Ca1 O3 Ti1 (space group Amm2) | r²SCAN | formation energy -3.39 eV/atom [experiment: Ca1 O3 Ti1 (perovskite, orthorhombic, Pnma): formation enthalpy -1661 kJ/mol, or -3.4423 eV/atom (298 K)]
Co1 Ru1 Ta1 Ti1 (space group P4mm) | SCAN | net magnetic moment μ 0.44 μ_B/atom
TiS2, sheet | HSE06 | IP 6.20 eV
La2 O7 Si2 (space group Fd-3m), -2.4% uniaxial deformation along [001] | PBE | elastic strain energy 4.483 meV/atom | uniaxial tensile stress (negative in compression) -5.121 GPa
SnGeSi2O8 (space group Imm2), +0.5% uniaxial strain along [010] | HSE06@PBE | computed electronic band gap 4.62 eV
Nb2 O5 Rb1 (space group Cmmm), (001) in-plane biaxial strain of -1.5% | r²SCAN | computed electronic band gap 0.00 eV
Bi2 Te3 (space group R-3m) | SevenNet-l3i5+D3(BJ) (machine-learned potential) | bulk elastic modulus 36 GPa [experiment: bulk modulus 28.1 GPa (powder, equation-of-state fit below 3.2 GPa)]
half-Heusler LuPtBi (space group F-43m) | MACE-MPA-0 (machine-learned potential) | V/N 24.4 Å³/atom
Ca1 Cl4 Zn1, 2D sheet, in-plane ε_xx = ε_yy = +0.75% | PBE | elastic strain energy 0.306 meV/atom | average in-plane stress (tensile positive) 0.287 N/m
V2CN (space group R-3m) | GFN1-xTB (tight binding) | V/N 8.5 Å³/atom
As1 I1 Pb2 (space group Amm2), at 3 GPa | LDA (remark: doubtful: the gap is so narrow that the bands may be crossed or inverted) | computed minimum direct band gap 0.298 eV
C2 W1 Zr1 (space group R-3m) | PBE | electronic density of states near the Fermi level (within about 0.2 eV) 0.293 states/eV per atom | mean carrier speed at the Fermi energy 5.845 10⁵ m/s
Ge1 Hf1 O4 (space group P-3m1), ordered, space group P3m1, 38% unlike pairs | SevenNet-0 (machine-learned potential) | V/N 25.6 Å³/atom [experiment: Ge1 Hf1 O4 (I41/a): volume 10.34 Å³/atom (diffraction)]
Hf1 Nb1 O6 Sr2 (space group P4/mmm) | WC | electronic density of states near the Fermi level (within about 0.2 eV) 0.270 states/eV per atom
Ag1 Ti2 (space group I4/mmm) | PBEsol | minimum optical phonon frequency ω_min at the Γ point (imaginary modes negative) 130.8 cm-1
Ir1 O8 Ru1 Ti2 (space group Cmm2), -3% axial strain along [010] at fixed cross-section | PBE | net magnetic moment μ 0.04 μ_B/atom
cubic BaZrO3 | HSE06@PBE | computed electronic band gap 5.04 eV [experiment: band gap 5.0 eV (perovskite, powder, optical spectroscopy)]
Al3 Ga1 O6 (space group Cm) | PBEsol | formation energy -2.83 eV/atom
Al2 N7 Sc5 (space group R-3m) | RPBE (remark: doubtful: it includes the strain energy of another functional's geometry) | formation energy -1.69 eV/atom
Bi1 Ga3 Ge1 Te7 (space group P3m1), under biaxial strain of +1.5% in the (0001) plane, other dimensions fixed | r²SCAN+rVV10 (remark: doubtful: the average over energy may be far from the value at the Fermi level itself, and can even change the other way) | electronic density of states near the Fermi level (within about 0.4 eV) 0.289 states/eV per atom
Nb1 O2, 2D sheet | PBE | average nearest-neighbor distance ⟨d_NN⟩ 2.079 Å | distance between the outermost atomic planes 2.185 Å | lattice parameter along the a axis 3.065 Å | average of the 3 shortest interatomic distances from the O site 2.079 Å
Co6 Ge5 Si1 Ti1 (space group P6mm) | MACE-MPA-0 (machine-learned potential) | c44 79.67 GPa | ν (Hill average) 0.293 | polycrystalline longitudinal sound velocity 6.316 km/s | polycrystalline shear wave velocity 3.414 km/s | θ_D from elastic constants 483.3 K
Cd3 S1 Se2 (space group I-4m2) | r²SCAN | formation energy -0.76 eV/atom
Fe4 Sb2 Zr1 (space group P42/mnm) | PBE | V/N 16.0 Å³/atom